Simulation summary

open-framework Si (Si24) (Cmcm) (pressure: 8 GPa) was studied in HSE06@PBE, where its calculated lowest direct bandgap equals 0.971 eV. Experimentally, Si (Cmcm) at ambient pressure has a smallest direct gap of 1.51 eV (single crystal, optical absorption).